Computed values

ordered Mg0.4Cd0.2Zn0.4S [No. 119] by r²SCAN → mean atomic volume 21.9 Å³/atom
Li2ZnSiTe4 [I-42m] by r2SCAN+rVV10 → mean atomic volume 28.4 Å³/atom
Ga3O14SbSi2Sr3 [No. 150] by r²SCAN → mean atomic volume 13.2 Å³/atom
CuPrSn2 [No. 63] by r²SCAN → mean atomic volume 23.9 Å³/atom
RuIn32As7P24 [P1] by HSEsol → mean atomic volume 25.4 Å³/atom
HfZr5N6 [C2/m] by r²SCAN → mean atomic volume 12.0 Å³/atom
Cu2LiSn [No. 194] by r²SCAN → mean atomic volume 15.0 Å³/atom
Au5Cu7 [No. 123] by r²SCAN → mean atomic volume 14.1 Å³/atom
Nb4O6Sr [No. 123] by r²SCAN → mean atomic volume 12.8 Å³/atom
RuY3 [No. 62] by r²SCAN → mean atomic volume 26.9 Å³/atom
BiSb3Te6 [R-3m] by r2SCAN+rVV10 → mean atomic volume 33.4 Å³/atom
Au16ScY15 [No. 225] by r²SCAN → mean atomic volume 22.8 Å³/atom
C14 TiZn2 by r²SCAN → mean atomic volume 14.8 Å³/atom; vs observed: volume = 15.19 Å³/atom (diffraction)
CaMo2O4 [No. 119] by HSE → mean atomic volume 12.0 Å³/atom
BaLi2SnTe4 [No. 121] by r²SCAN → mean atomic volume 34.1 Å³/atom
GeLa4Se3 [No. 139] by GGA-PBEsol → mean atomic volume 27.9 Å³/atom
Co4CuGaO8 [No. 216] by r²SCAN → mean atomic volume 9.3 Å³/atom
As2Ba5O2 [No. 12] by r2SCAN+rVV10 → mean atomic volume 30.7 Å³/atom
Sr4RhPt [C2/c] by r²SCAN → mean atomic volume 32.4 Å³/atom
ordered W0.875Mo0.125 [No. 166] by r²SCAN → mean atomic volume 15.9 Å³/atom
HfSi2O6 [C2/c] by r²SCAN → mean atomic volume 12.7 Å³/atom
As4C3 [No. 215] by r²SCAN → mean atomic volume 13.6 Å³/atom
GeInTe3 [No. 162] by r2SCAN+rVV10 → mean atomic volume 32.1 Å³/atom
TiTaGe [P4/nmm] by r²SCAN → mean atomic volume 17.0 Å³/atom